First-principles data

With SCAN, we obtain for a (11-20)-oriented surface of ordered Cs3OI0.5Cl0.5 in P-6m2, #187 (12.2 Å thick layer) an IP of 2.13 eV. With PBE+D3(BJ), we obtain for a (10-10)-oriented surface of ZnTe in P6_422, #181 (13.5 Å thick layer) an IP of 4.87 eV. When ZnTe (F-43m) is measured, the ionisation energy is 5.79 eV. Calculations on a (110)-oriented surface of 3C-AlN (9.3 Å thick layer) with HSE06@PBE yield an IP of 6.58 eV. In experiments on AlN (P63mc), the ionisation energy is 9.5 eV (air-exposed epitaxial film, unchanged after sputter and anneal, synchrotron ARUPS). With LDA, we obtain for the (010) surface of Ge5SSeTe3 in Cm (8.2 Å film) an IP of 5.08 eV. With PBE, we obtain for a (001)-oriented surface of theta-Al2O3 (5.5 Å thick layer) an IP of 6.54 eV. With PBEsol, we obtain for a two-dimensional (2D) nanosheet of MoSSe in P-3m1, #164 (1-layer) (remark: doubtful) an IP of 5.26 eV. With LDA, we obtain for the (11-20) surface of In3Al2P3As2 in R3m (8.3 Å film) an IP of 5.42 eV. With PBE+D3, we obtain for a (110)-oriented surface of rock-salt LiCl in Fm-3m, #225 (7.2 Å thick layer) an IP of 6.90 eV. With HSE06, we obtain for a (11-20)-oriented surface of NaBiS2 in R-3m, #166 (8.1 Å thick layer) an IP of 5.34 eV. With LDA, we obtain for a sheet of Ge4SSe3 in Pmc21 (2 layers) (remark: doubtful) an IP of 4.90 eV. Calculations on a (100)-oriented surface of PdSeS in Pca2_1, #29 (8.7 Å thick layer) with HSE06 yield an IP of 4.99 eV. With r2SCAN+rVV10, we obtain for a two-dimensional (2D) nanosheet of ordered Sn0.5Ge0.5S2 in P2/m, #10 (2-layer stack) an IP of 6.76 eV. With PBE0@PBE, we obtain for a sheet of 3R-WS2 in R3m (2 layers) (remark: doubtful) an IP of 5.88 eV. Experiment gives WS2 (R3m) an ionisation energy of 5.74 eV (film, 1 layer). Calculations on a (001)-oriented surface of CaC2-type BaO2 (10.4 Å thick layer) with HSE06@PBE yield an IP of 5.72 eV. With r2SCAN, we obtain for a two-dimensional (2D) nanosheet of ordered SnS0.25Se1.75 (remark: doubtful) an IP of 6.41 eV. With PBE+D3(BJ), we obtain for a two-dimensional (2D) nanosheet of In2PBr in Pmn2_1, #31 (1-layer) an IP of 5.52 eV. With r2SCAN, we obtain for a (11-20)-oriented surface of wurtzite CdS (8.3 Å thick layer) an IP of 6.39 eV. Experiment gives CdS (P63mc) an ionisation energy of 7.26 eV (photoemission). Calculations on a two-dimensional (2D) nanosheet of Bi2Te3 in R-3m, #166 (2-layer stack) with HSE06@PBE yield an IP of 5.08 eV. Measurements on Bi2Te3 (R-3m) find an ionisation energy of 5.3 eV (photoemission threshold). Calculations on the (110) surface of thortveitite-type In2Ge2O7 in C2/m (5.2 Å film) with PBEsol yield an IP of 7.47 eV. Calculations on a two-dimensional (2D) nanosheet of Sn2AsBr in Pmn2_1, #31 (2-layer stack) with HSE06 yield an IP of 5.39 eV. Calculations on a (10-10)-oriented surface of wurtzite CdSe in P6_3mc, #186 (3.7 Å thick layer) with PBE yield an IP of 5.54 eV. As measured, CdSe (P63mc) has an ionisation energy of 6.65 eV. With LDA, we obtain for a neutral selenium vacancy in a sheet of GaSe (periodic cell with 36 atoms) (remark: doubtful) an IP of 5.51 eV. Calculations on a (001)-oriented surface of cristobalite-type GeO2 in P4_12_12, #92 (9.1 Å thick layer) with HSE06@PBE yield an IP of 9.50 eV. With PBEsol, we obtain for a (010)-oriented surface of CdV2O6 in C2/m, #12 (3.6 Å thick layer) an IP of 7.41 eV.